First-principles data

Q: What does DFT (PBEsol) give for TiMoNi2Al4 (Pmm2, no. 25)?
A: The density of states within about 0.4 eV of the Fermi level is 0.663 states/eV per atom.

Q: What does r2SCAN meta-GGA give for PdNiGe (P4/nmm)?
A: The density of states within about 0.4 eV of the Fermi level is 0.211 states/eV per atom.

Q: What does r2SCAN meta-GGA give for La3Pd (Cmcm)?
A: The density of states within about 0.4 eV of the Fermi level is 1.279 states/eV per atom.

Q: What does MS-B86bl give for TiIrGe (Pnma)?
A: The density of states within about 0.4 eV of the Fermi level is 0.648 states/eV per atom.

Q: What does HSEsol give for HfTaAl4 (F-43m)?
A: The density of states within about 0.4 eV of the Fermi level is 0.363 states/eV per atom.

Q: What does r²SCAN+SOC give for a neutral interstitial B atom (B_i) in SrYPt2P2 (P-3m1, no. 164) (24-atom cell)?
A: The density of states within about 0.4 eV of the Fermi level is 0.327 states/eV per atom.

Q: What does r²SCAN+rVV10 give for Mo substituting for Mn in MnFeAs (F-43m) (1 in 8) (remark: doubtful)?
A: The density of states within about 0.4 eV of the Fermi level is 0.543 states/eV per atom, the spin polarisation near the Fermi level is 88.32 %, the net spin moment of the cell is 15 μB and the largest spin moment on one atom is 3.488 μB.

Task: estimate the mBEEF result for Cr substituting for Co (CrCo) in FeCo2InN (P2/m, no. 10) (1 in 12).
Answer: density of states within about 0.4 eV of the Fermi level 0.405 states/eV per atom, spin polarisation near the Fermi level -42.93 %, net spin moment of the cell 28.11 μB and largest spin moment on one atom 3.118 μB

Task: estimate the r²SCAN+SOC result for Ag substituting for Ru (AgRu) in RuNiCu (P3m1, no. 156) (1 in 9).
Answer: density of states within about 0.4 eV of the Fermi level 1.111 states/eV per atom

Q: What does DFT (PBEsol) give for Sn substituting for Ga (SnGa) in Ca2Ga2Al5 (P4/mmm, no. 123) (1 in 8)?
A: The density of states within about 0.4 eV of the Fermi level is 0.335 states/eV per atom.

Q: What does WC give for ordered Ba0.5Ca0.5Au5 (Pmmm, no. 47)?
A: The density of states within about 0.4 eV of the Fermi level is 0.352 states/eV per atom.

Q: What does HSE06 hybrid DFT give for trimolybdenum phosphide (Mo3P) (I-42m, no. 121)?
A: The density of states within about 0.4 eV of the Fermi level is 0.545 states/eV per atom.

Q: What does SOGGA give for Ti2ZnN MAX phase?
A: The density of states within about 0.4 eV of the Fermi level is 0.536 states/eV per atom.

Task: estimate the r²SCAN+rVV10 result for a neutral Ta vacancy (site 1 of 2) in Ta2WMoSe8 (P1) (24-atom cell).
Answer: density of states within about 0.4 eV of the Fermi level 0.366 states/eV per atom

Q: What does DFT-LDA give for Ti3Co (Cmcm, no. 63)?
A: The density of states within about 0.4 eV of the Fermi level is 1.316 states/eV per atom.

Q: What does mBEEF give for the neutral In vacancy (VIn) (site 3 of 3) in Pd4AuIn3 (P4/mmm, no. 123) (32-atom cell)?
A: The density of states within about 0.4 eV of the Fermi level is 0.376 states/eV per atom.

Q: What does HSE12 give for Mg substituting for Sb (MgSb) in Cu3SbSe4 (I-42m, no. 121) (1 in 4)?
A: The density of states within about 0.4 eV of the Fermi level is 0.305 states/eV per atom.

Q: What does r²SCAN+SOC give for triiron aluminide (Fe3Al) (Fm-3m, no. 225)?
A: The density of states within about 0.4 eV of the Fermi level is 0.766 states/eV per atom, the largest spin moment on one atom is 2.622 μB and the largest orbital moment on one atom, in size is 0.075 μB.
When Fe3Al (Fm-3m) is measured, the ordered moment is 2.18 μB (for Fe, the larger of two Fe sites' moments).

Task: estimate the DFT-LDA result for substitutional Nb (NbAg) in 2H-silver (6.25% Nb).
Answer: density of states within about 0.4 eV of the Fermi level 0.421 states/eV per atom

Task: estimate the HSE06 hybrid DFT result for HfSb (P213, no. 198).
Answer: density of states within about 0.4 eV of the Fermi level 0.343 states/eV per atom

Q: What does vdW-DF3-opt2 give for Heusler ZrRu2Sn?
A: The density of states within about 0.4 eV of the Fermi level is 0.218 states/eV per atom.

Q: What does HSE06 hybrid DFT give for MnPd4CuNi3 (Fmm2, no. 42)?
A: The density of states within about 0.4 eV of the Fermi level is 0.271 states/eV per atom, the spin polarisation near the Fermi level is -23.18 % and the largest spin moment on one atom is 4.156 μB.

Task: estimate the r2SCAN meta-GGA result for PtTiNb2S8 (P3m1, no. 156).
Answer: density of states within about 0.4 eV of the Fermi level 0.347 states/eV per atom

Task: estimate the HSEsol result for Zr2PdSi2 (Immm, no. 71).
Answer: density of states within about 0.4 eV of the Fermi level 0.458 states/eV per atom

Q: What does rVV10 give for HfTi2B4 (Immm, no. 71)?
A: The density of states within about 0.4 eV of the Fermi level is 0.376 states/eV per atom.

Q: What does HSE06 hybrid DFT give for Pb substituting for Tl (PbTl) in Li2Tl (Cmcm, no. 63) (1 in 12)?
A: The density of states within about 0.4 eV of the Fermi level is 0.247 states/eV per atom.

Q: What does TM give for Zr3Pt4 (R-3)?
A: The density of states within about 0.4 eV of the Fermi level is 0.656 states/eV per atom.

Q: What does HISS give for Cu4TeSe5 (Pmmn)?
A: The density of states within about 0.4 eV of the Fermi level is 0.447 states/eV per atom.

Task: estimate the r²SCAN+rVV10 result for Mn substituting for Mo (MnMo) (site 1 of 2) in ordered NbW0.25Mo0.75 (P4/mmm, no. 123) (1 in 12).
Answer: density of states within about 0.4 eV of the Fermi level 0.657 states/eV per atom

Q: What does TPSS give for a neutral Al-on-Cu antisite in Ba2PdCuAl6 (R-3m) (40-atom cell)?
A: The density of states within about 0.4 eV of the Fermi level is 0.314 states/eV per atom.

Task: estimate the WC result for Sc4AsSb2Bi (P2/m).
Answer: density of states within about 0.4 eV of the Fermi level 0.217 states/eV per atom

Task: estimate the SCAN+rVV10 result for 1T-silicon ditelluride (P-3m1, no. 164).
Answer: density of states within about 0.4 eV of the Fermi level 0.371 states/eV per atom